First-principles data

1. V4P (Pm-3m, cubic): PBE (remark: doubtful) calculated VBM–CBM gap 0.0 eV
2. TaS2, two-dimensional crystal: PBEsol unit cell dimension a 3.299 Å, average nearest-neighbor distance ⟨dNN⟩ 2.462 Å, thickness d from the bottommost to the topmost atom 3.119 Å
3. HfSSe (P3m1, trigonal), +1% equibiaxial strain in (0001): PBE+D3(BJ) unit cell dimension a 3.692 Å, c-axis lattice parameter 5.901 Å, crystal density 6.900 g cm⁻³, average nearest-neighbor distance ⟨dNN⟩ 2.586 Å, shortest Hf–X distance (X in the first shell) 2.542 Å, longest Hf–X distance (X = first-shell neighbor) 2.676 Å
4. Mg3Zn3Al4N8 (C2, monoclinic), ε_[010] = -3%, uniaxial: r2SCAN unit cell dimension a 10.89 Å, b-axis lattice constant 6.577 Å, c-axis lattice parameter 5.587 Å, crystal density 4.062 g cm⁻³, average nearest-neighbor distance ⟨dNN⟩ 1.925 Å, shortest Mg–X distance (X in the first shell) 2.028 Å
5. Mg4ZnO5 (I4/m): PBE average volume per atom 10 A^3/atom
6. GaAlO3 (Pm-3m): MACE-MPA-0 (machine-learned potential) K0 151 GPa
7. GaAl2B3N6 (Cm), +0.75% uniaxial strain along [010]: PBE+D3(BJ) unit cell dimension a 10.99 Å, b-axis lattice constant 2.727 Å, c-axis lattice parameter 8.488 Å, crystal density 3.717 g cm⁻³, average nearest-neighbor distance ⟨dNN⟩ 1.613 Å, shortest B–X distance (X in the first shell) 1.447 Å
8. θ-TaN: AM05 lowest zone-center optical phonon frequency (negative if imaginary) 535.4 cm⁻¹
9. alpha-NiS (P6_3/mmc, hexagonal), initial symmetry P63/mmc: RPBE DOS within ~0.2 eV of EF 0.685 states/eV per atom, average band velocity magnitude at EF 3.238 10⁵ m/s
10. Zr2TiMoSi8 (P2, monoclinic), ε_[100] = -1%, uniaxial: PBE average volume per atom 15 A^3/atom
11. LuGa2AlS6 (R3, rhombohedral): SevenNet-l3i5+D3(BJ) (machine-learned potential) C44 21.17 GPa, isotropic Poisson ratio (VRH) 0.357, aggregate compressional wave velocity VP 5.155 km s⁻¹, transverse acoustic velocity vT in polycrystalline form 2.429 km s⁻¹, elastic-constant Debye temperature TD 304.9 K
12. Al4C2Ge (R3m): PBE unit cell dimension a 3.230 Å, c-axis lattice parameter 33.92 Å, crystal density 3.325 g cm⁻³, average nearest-neighbor distance ⟨dNN⟩ 2.139 Å, shortest Ge–X distance (X in the first shell) 2.576 Å, longest Ge–X distance (X = first-shell neighbor) 2.576 Å
13. β-MgCl2 (P-3m1, trigonal): PBEsol+D3 modulus of rigidity (Hill average) 15.32 GPa, VRH-averaged elastic modulus E 38.48 GPa, C11 75.27 GPa, C12 18.73 GPa, C13 10.38 GPa
14. cubic CsPbBr3 (Pm-3m), +1.5% uniaxial strain along [110]: LAK average volume per atom 43 A^3/atom [experiment: unstrained CsPbBr3 (Pm-3m): volume = 40.45 Å³/atom (diffraction)]
15. KHAs2O6 (P2_1/c, monoclinic), +1.2% equibiaxial strain in (100): PBE calculated smallest valence-to-conduction band gap at the same k-point 2.678 eV
16. TaNb2P3 (C2, monoclinic): PET-OMAD-S (machine-learned potential) average volume per atom 16 A^3/atom
17. cubic perovskite CsHgF3: PBEsol average volume per atom 19 A^3/atom [experiment: volume = 19.09 Å³/atom (diffraction)]
18. MnCo6Pt (P4/mmm, tetragonal), ε_[110] = -2%, uniaxial: PBEsol (remark: doubtful) magnetic moment 0.7 μB/atom
19. TiTaO4 (I-4m2, tetragonal), ε_[100] = +3%, uniaxial: PBE DOS within ~0.2 eV of EF 0.425 states/eV per atom, spin polarisation near the Fermi level 62.49 %, maximum local spin moment 0.544 μ_B, strain energy per atom 1.668 meV/atom, longitudinal stress in uniaxial tension (+) or compression (−) 2.289 GPa
20. Mn3Fe3Sn2 (P-6m2, hexagonal), +3% equibiaxial strain in (0001): AM05 (remark: doubtful: the cell may not be fully relaxed) DOS within ~0.2 eV of EF 1.010 states/eV per atom, spin polarisation near the Fermi level -27.11 %, maximum local spin moment 2.675 μ_B
21. Hf3Zr3CN5 (Cm, monoclinic), ε_[100] = +3%, uniaxial: PBE longest N–X distance (X = first-shell neighbor) 2.386 Å, average transverse strain -0.712 %
22. TiIr2PtSi4 (Pm), -1% uniaxial strain along [010]: r2SCAN DOS within ~0.2 eV of EF 0.440 states/eV per atom, strain energy per atom 0.369 meV/atom, longitudinal stress in uniaxial tension (+) or compression (−) -0.849 GPa
23. HfSnS4 (P-3m1, trigonal): PBE+D3(BJ) lowest zone-center optical phonon frequency (negative if imaginary) 24.20 cm⁻¹, orientationally averaged electronic relative permittivity εr,∞ 8.255, long-wavelength refractive index n∞ averaged over polarisation directions 2.873
24. Sn2PbSi5 (Cmm2, orthorhombic): GFN1-xTB (tight binding) modulus of rigidity (Hill average) 21.20 GPa, VRH-averaged elastic modulus E 57.71 GPa
25. SrPbNb2O6 (P4/mmm, tetragonal), ε_[001] = +1%, uniaxial: PBEsol DOS within ~0.2 eV of EF 0.306 states/eV per atom
26. AcN (P6_3mc, hexagonal), -0.75% equibiaxial strain in (0001): PET-OMat-S (machine-learned potential) lowest zone-center optical phonon frequency (negative if imaginary) 61.93 cm⁻¹
27. TiW3Al2C2 (P-3m1, trigonal), 0% unlike-species pairs, P-3m1 ordering: PBE (remark: doubtful: it includes the strain energy of another functional's geometry) relative energy E_rel (reference: P3m1 ordering) 49.61 meV/atom
28. 2H-Ag, starting from hexagonal close packing: GFN1-xTB (tight binding) elastic-constant Debye temperature TD 208.1 K [experiment: Ag (phase not stated): Debye temperature = 225 K (low temperature limit)]
29. Mg2AuAg (Fm-3m, cubic), -3% equibiaxial strain in (111): PBE average volume per atom 17 A^3/atom
30. Sn5Ge3 (P-43m): PBEsol average volume per atom 30 A^3/atom
31. Sc4IrCuAl2 (R-3m, rhombohedral), (0001) in-plane biaxial strain of +1%, no out-of-plane cell relaxation: PBE DOS within ~0.2 eV of EF 0.608 states/eV per atom, strain energy per atom 2.530 meV/atom, mean in-plane stress σ∥ (positive = tensile) 2.274 GPa
32. Nb (Im-3m): PET-OMat-S (machine-learned potential) average volume per atom 18 A^3/atom [experiment: volume = 18.07 Å³/atom (diffraction)]